First-principles data

tungsten tin selenide (WSnSe$_{4}$) (Pmn2$_{1}$, no. 31), at 1 GPa by DFT (PBEsol) -> D(E) averaged from about 0.4 eV below to about 0.4 eV above E$_{F}$ 0.410 states/eV per atom
Al$_{3}$PSb$_{2}$ (P3m1, no. 156) by PET-OMat-S (machine-learned potential) -> elastic stiffness coefficient c$_{44}$ 25.46 GPa
Hf3TiSe8, sheet, -0.5% uniaxial strain in its plane, at right angles to a shortest lattice vector by rev-vdW-DF2 -> energy relative to the unstrained structure 0.267 meV/atom, 2D uniaxial stress σ (positive in tension) -0.399 N/m
InS (I4/mcm) by PET-MAD-S 1.6 (machine-learned potential) -> volume 25.6 Å3/atom [experiment: InS (Pnnm): volume 23.29 Å³/atom (diffraction)]
delafossite PdCoO2 (R-3m) by DFT (PBEsol) -> D(E) averaged from about 0.2 eV below to about 0.2 eV above E$_{F}$ 0.213 states/eV per atom, avg. Fermi velocity v$_{F}$ 4.118 10⁵ m/s
Pt$_{3}$Zn$_{3}$Sn$_{2}$ intermetallic (Pmm2, no. 25) by PET-OMat-S (machine-learned potential) -> formation enthalpy -0.30 eV per atom
ordered Cd$_{0.5}$Hg$_{0.5}$S (P3m1, no. 156), -1% uniaxial strain along [0001] by DFT (PBEsol) -> mean ε$_{trans}$ 0.323 %
barium cobalt antimonide (BaCo$_{2}$Sb$_{2}$) (P4/nmm, no. 129) by DFT (PBE) -> volume 21.8 Å3/atom
WMn intermetallic (Cmm2, no. 35) by DFT (PBEsol) -> formation enthalpy 0.14 eV per atom
HfZr3O8 (Pm), +2.4% biaxial strain in the (001) plane, other dimensions held by DFT (PBEsol) -> mean NN distance 2.085 Å, shortest Zr–X distance (X in the first shell) 2.053 Å, distance from Zr to its farthest first-shell neighbor 2.281 Å
Be$_{2}$SnSiN$_{4}$ (Ama2, no. 40) by SevenNet-0+D3(BJ) (machine-learned potential) -> formation enthalpy -0.82 eV per atom
indium niobium sulfide (InNbS$_{4}$) (I-4, no. 82) by MACE-MPA-0 (machine-learned potential) -> arithmetic mean of the Voigt and Reuss shear moduli 9.95 GPa, E$_{Hill}$ 24.50 GPa, elastic stiffness coefficient c$_{11}$ 26.06 GPa, elastic stiffness coefficient c$_{12}$ 4.59 GPa, elastic stiffness coefficient c$_{13}$ 11.60 GPa, elastic stiffness coefficient c$_{33}$ 32.51 GPa
alpha-NaFeO2-type SrHfN$_{2}$ by PET-OMat-S (machine-learned potential) -> wavenumber of the lowest-lying optical phonon at the Brillouin zone centre (negative if imaginary) 77.42 cm^-1
vanadium sulfide (V$_{2}$S$_{5}$) (I4/mmm, no. 139) by WC -> formation enthalpy -0.43 eV per atom
cadmium mercury telluride (Cd$_{6}$HgTe$_{7}$) (R3m, no. 160) by revTPSS -> hole effective mass m$_{h}$* harmonically averaged over directions 0.134 m₀
Cs$_{2}$CdSe$_{2}$O$_{6}$ (R-3m, no. 166), +0.75% biaxial strain in the (10-10) plane by DFT-LDA -> electron band mass 0.62 m₀
potassium lanthanum telluride (KLaTe$_{2}$) (R-3m, no. 166) by MACE-MPA-0 (machine-learned potential) -> volume 40.1 Å3/atom [experiment: volume 38.36 Å³/atom (diffraction)]
copper chromium vanadium oxide (CuCrV$_{2}$O$_{8}$) (C2/m, no. 12) by DFT (r2SCAN) -> computed E$_{g}$ sampled on the k-grid (possibly larger than the full-zone gap, set to 0 when less than 0.1 eV) 0.00 eV
potassium lithium niobium oxide (KLiNb$_{2}$O$_{6}$) (R32, no. 155), at 6 GPa by DFT (PBEsol) -> ΔV/V -4.123 %
silver copper chloride (AgCuCl$_{2}$) (P3m1, no. 156), on the lattice of AgCuBr2 by SevenNet-l3i5+D3(BJ) (machine-learned potential) (remark: without LO-TO splitting) -> highest optical phonon frequency at Γ 206 cm^-1
AgSn intermetallic (Pm-3m, no. 221), on the lattice of AgPb by DFT (PBE) -> D(E) averaged from about 0.2 eV below to about 0.2 eV above E$_{F}$ 0.397 states/eV per atom, avg. Fermi velocity v$_{F}$ 10.88 10⁵ m/s, elastic stiffness coefficient c$_{11}$ 37.88 GPa, elastic stiffness coefficient c$_{12}$ 41.90 GPa, elastic stiffness coefficient c$_{44}$ 4.11 GPa
ordered PbS$_{0.5}$Se$_{0.5}$ (R-3m, no. 166) by DFT-LDA (remark: doubtful: the gap is so narrow that the bands may be crossed or inverted) -> computed E$_{g}$ 0.04 eV [experiment: PbS0.5Se0.5 (alloy, Fm-3m): band gap 0.33 eV (300 K)]
ScCu2InO4 (C2/m) by SevenNet-0+D3(BJ) (machine-learned potential) (remark: without LO-TO splitting) -> highest optical phonon frequency at Γ 674 cm^-1
zinc telluride (ZnTe) (F-43m, no. 216) by DFT-LDA -> computed E$_{g}$ 1.38 eV [experiment: band gap 2.2 eV (sphalerite)]